compound	space group	case	experiment	theory	volume [Å³/atom]
alpha-quartz SiO2	P3221	-	volume 12.56 Å³/atom (diffraction)	PET-OMat-S (machine-learned potential)	13
trigonal ordered Mg0.5Zn0.5O	P3m1, #156	-	-	LDA	12
NbZr3O8	I4/mmm	at 3 GPa	-	PET-OMAD-S (machine-learned potential)	11
trigonal Pb2SnS3	P-3m1, #164	-	-	GGA-PBEsol	25
tetragonal TiNbO4	I-4m2, #119	-1.6% uniaxial strain parallel to [110]	-	WC	12
hexagonal ScB5N6	P-62m, #189	-	-	PET-OMat-S+D3(BJ) (machine-learned potential)	9
InGa2ScN4	P3m1	-0.5% uniaxial strain along [0001]	-	GGA-PBEsol	13
w-BN	-	-1% uniaxial strain parallel to [1-100]	unstrained BN (F-43m): volume 5.91 Å³/atom (diffraction)	GGA-PBE	6
tetragonal ordered SrHf0.5Zr0.5O3	P4/mmm, #123	5 GPa	-	BLYP	14
rhombohedral PbSi3C4	R3m, #160	-	-	SevenNet-0 (machine-learned potential)	12
rhombohedral Ga2AsN3	R3, #146	-	-	r²SCAN	13
tetragonal ordered ZrGe0.5Si0.5O4	I-4, #82	-	-	GGA-PBE	10
trigonal Cr2MoN3	P-3m1, #164	-	-	SevenNet-0 (machine-learned potential)	9
Hg2TiSe4	I-4	-	-	RPBE	32
CoCu	Cmmm	at 5 GPa	-	GGA-PBEsol	11
rhombohedral SrSnHfZrO6	R3m, #160	-	-	GGA-PBE	15
monoclinic ZrGeSi	C2/c, #15	-	-	GGA-PBEsol	17
trigonal Ta5SiC6	P31m, #157	-	-	LDA	12
GeSiO4	P21	+3% uniaxial strain along [100]	-	SevenNet-l3i5 (machine-learned potential)	16
Zn5SSe4	I-4m2	-	-	WC	22
tetragonal TiS2	P42/nmc, #137	8 GPa	TiS2 (C2/m) at ambient pressure: volume 39.12 Å³/atom (diffraction)	GFN1-xTB (tight binding)	16
K2S	P63/mmc	-	K2S (Fm-3m): volume 33.65 Å³/atom (diffraction)	LDA	26
Hf2W3N5	I4/mmm	-	-	GGA-PBEsol	11
cubic ordered InAs0.75P0.25	P-43m, #215	(001) biaxial strain, ε = +2.4%	-	PW91	29